{"formula": "cubic Laves phase CaRh2", "case": "neutral O interstitial, Ca-rich limit, 24-atom supercell", "xc": "WC", "remark": "doubtful: it includes the strain energy of another functional's geometry", "E_form [eV]": -1.57}
{"formula": "Ni4Mn3Al", "sg": "No. 229", "xc": "PBE", "remark": "doubtful: it includes the strain energy of another functional's geometry", "formation enthalpy [eV/atom]": -0.19}
{"formula": "Li2Mg3As2S", "sg": "No. 123", "case": "I-on-S substitution, 1 of 4 replaced", "xc": "PBE", "DOS within ~0.4 eV of EF [states/eV per atom]": 0.161}
{"formula": "ordered In0.5Al0.5N", "sg": "No. 156", "case": "neutral N vacancy (next to 1 Al and 3 In), 36-site supercell", "xc": "PBE", "mean outward NN displacement Δr around the defect [Å]": -0.060, "largest host-atom relaxation distance [Å]": 0.246}
{"formula": "CdSnO3", "sg": "No. 12", "xc": "SevenNet-l3i5 (machine-learned potential)", "cell volume per atom [A^3/atom]": 14.3}
{"formula": "Hf5C3N2", "sg": "C2/m", "case": "O substituting for C (site 1 of 2), 1 in 9", "xc": "r2SCAN", "cell length a [Å]": 5.631, "lattice parameter b [Å]": 3.251, "c-axis lattice parameter [Å]": 13.37, "average bond length at the dopant site (6 nearest neighbors) [Å]": 2.386, "per-atom volume change ΔV/V0 [%]": -0.384}
{"formula": "CuPt-ordered GaP0.5As0.5", "case": "Sb-on-As substitution, 1 of 7 replaced", "xc": "HSE06@PBE", "computed widest band gap in the vicinity of the Fermi level [eV]": 1.515, "computed E_LUMO − E_HOMO [eV]": 1.515, "experiment": "undoped GaP0.5As0.5 (alloy, F-43m): band gap = 2.0 eV (300 K)"}
{"formula": "D023 ZrAl3(100) surface", "sg": "No. 139", "case": "4.0 Å thick layer", "xc": "PBE", "DOS within ~0.2 eV of EF [states/eV per atom]": 0.686}
{"formula": "NbW3Se8", "sg": "P-6m2", "case": "As substituting for Se (site 2 of 4), 1 in 24", "xc": "r2SCAN+rVV10", "cell length a [Å]": 3.345, "c-axis lattice parameter [Å]": 25.94, "average bond length at the dopant site (3 nearest neighbors) [Å]": 2.531, "per-atom volume change ΔV/V0 [%]": -0.372}
{"formula": "ordered Ga0.5Al0.5Sb", "sg": "No. 160", "xc": "LDA", "cell volume per atom [A^3/atom]": 28.1}
{"formula": "Ti", "case": "(0001) thin film, ~9 Å thick, outermost Ti replaced by Ta", "xc": "PBE", "WF [eV]": 4.91}
{"formula": "GeSiO4", "sg": "Cmmm", "case": "(010) surface, 9.2 Å film", "xc": "PBEsol", "computed min. direct gap [eV]": 2.086}
{"formula": "Pb4Te3Se", "case": "sheet", "xc": "revPBE", "remark": "doubtful: it includes the strain energy of another functional's geometry", "mixing energy relative to isostructural PbSe and PbTe sheets [meV atom⁻¹]": 10.52}
{"formula": "IrNiCu", "sg": "No. 156", "xc": "SCAN", "DOS within ~0.4 eV of EF [states/eV per atom]": 0.740, "spin polarisation in the vicinity of the Fermi level [%]": -11.88, "maximum atom-resolved spin moment [μB]": 0.771}
{"formula": "ordered Sn0.5Ge0.5Si4C", "sg": "No. 8", "xc": "PET-OMat-S (machine-learned potential)", "formation enthalpy [eV/atom]": 0.31}
{"formula": "SrCuO2", "sg": "No. 63", "xc": "PBE", "cell length a [Å]": 3.656, "lattice parameter b [Å]": 16.27, "c-axis lattice parameter [Å]": 3.983, "experiment": "a = 3.574, b = 16.332, c = 3.911 Å (orthorhombic, zigzag Cu-O chains, powder X-ray diffraction, on the paper's own axes)"}
{"formula": "AlN", "sg": "Fm-3m", "case": "In substituting for Al, 1 in 27", "xc": "SevenNet-l3i5 (machine-learned potential)", "substitution energy E_sub [eV]": 5.32}
{"formula": "Si3H", "sg": "No. 164", "xc": "rev-vdW-DF2", "remark": "doubtful: the k-points may have missed a band edge, or a crossing of bands", "computed bandgap [eV]": 0.86}
{"formula": "AlIn5As4Sb2", "sg": "C222", "xc": "PBEsol", "cell volume per atom [A^3/atom]": 29.3}
{"formula": "GeSb2Se4", "sg": "No. 160", "case": "isolated sheet, layer count 1", "xc": "rev-vdW-DF2", "remark": "doubtful", "electron affinity χ [eV]": 5.77}
{"formula": "ordered Cd0.5Zn0.5S0.5Se0.5", "sg": "No. 156", "case": "neutral Zn vacancy, -1.5% biaxial strain in the (0001) plane of the ordered structure, 36-atom supercell, referenced to the pure elements", "xc": "PBE", "remark": "doubtful: it includes the strain energy of another functional's geometry", "E_form [eV]": 2.15}
{"formula": "ordered Ge1.5Sn0.5SiN4", "sg": "No. 6", "xc": "optB86b-vdW", "electron band mass [m_e]": 0.31}
{"formula": "beta-Si3N4", "sg": "P63/m", "case": "(0001) surface, 7.3 Å film", "xc": "LDA", "ionization energy [eV]": 6.20}
{"formula": "TiWSi4(110) surface", "sg": "No. 22", "case": "8.0 Å thick layer", "xc": "optB86b-vdW", "remark": "doubtful: it includes the strain energy of another functional's geometry", "specific surface energy [J m-2]": 2.63}